Calculations on RhCoPtAl (Pmmm, No. 47) (ferromagnetic alignment) with GGA-PBEsol yield a lattice constant a of 3.517 Å, a lattice constant b of 3.804 Å, a lattice constant c of 3.871 Å, a density of 12.31 g/cm³ and a mean distance to the nearest neighbour of 2.590 Å.
Experimentally, CrTe (P63/mmc) has a saturation moment per atom of 1.2 μB (extrapolated to 0 K). With DFT-LDA, we obtain for NiAs-type CrTe (P6_3/mmc, No. 194) a magnetic moment of 1.44 μB per atom.
Calculations on C7H4I2Se (P2_1/m, No. 11) with r²SCAN+D3(BJ)-ATM (remark: doubtful) yield an electron effective mass of 2.04 electron masses.
Calculations on Fe9Co2Mn (P4/mmm, No. 123) with GGA-PBEsol yield a density of states within about 0.4 eV of the Fermi level of 0.957 states/eV per atom, a spin polarisation near the Fermi level of 18.13 %, a shear modulus (Hill average) of 105.8 GPa, a Young's modulus (Hill average) of 274.1 GPa, an elastic constant C11 of 380.7 GPa and an elastic constant C12 of 106.2 GPa.
Calculations on RbKC2O2 (Cmcm, No. 63) with mBJ yield an electron effective mass of 0.72 electron masses.
As measured, ZrO2 (P21/c) has a volume of 11.88 Å³/atom (diffraction). With HSE06 hybrid DFT, we obtain for anatase-type ZrO2 a volume of 14.3 Å³ per atom.
Experimentally, unstrained MgGeO3 (C2/c) has a volume of 10.88 Å³/atom (293 K, diffraction). With PET-OMAD-S+D3(BJ) (machine-learned potential), we obtain for MgGeO3 (R3, No. 146) (biaxially strained by -1.2% in the (0001) plane) a volume of 9.3 Å³ per atom.
Calculations on C15H15N3O2 (P-1, No. 2) (pressurized to 1 GPa) with HISS yield a theoretical smallest direct gap of 2.267 eV and a hole mass (harmonic mean over directions) of 2.133 m_e.
Calculations on BaLa2Ir (R-3m) with GGA-PBEsol yield a lowest optical phonon at the zone centre (negative if imaginary) of 25.08 cm⁻¹.
With DFT-LDA, we obtain for MoFe2Pt (I-4m2, No. 119) a volume of 12.5 Å³ per atom.
With vdW-DF-cx, we obtain for Lu4CGa2 (I4/mmm) a formation energy of -0.48 eV per atom.
Calculations on CdZn4S2Se3 (R3m, No. 160) ((0001)-plane biaxial strain: +2.4%, cell clamped out of plane) with PET-OMat-S (machine-learned potential) yield an energy relative to the unstrained cell of 10.69 meV/atom and a mean in-plane stress, positive in tension of 2.893 GPa.
With HSE12s, we obtain for BaNiO3 (Pm-3m, No. 221) a density of states within about 0.2 eV of the Fermi level of 0.133 states/eV per atom and a largest spin moment on one atom of 1.475 μB.
Calculations on Pt5NiAg4 (P4/mmm, No. 123) with WC yield a magnetic moment of 0.14 μB per atom.
With r2SCAN meta-GGA, we obtain for Mn2IrCo2CuAl2 (P-4m2, No. 115) (P-4m2 site ordering, fraction of unlike pairs = 67%) a magnetic moment of 1.15 μB per atom.
With mBEEF, we obtain for Ti2In3 (Fdd2, No. 43) a density of states within about 0.2 eV of the Fermi level of 0.603 states/eV per atom.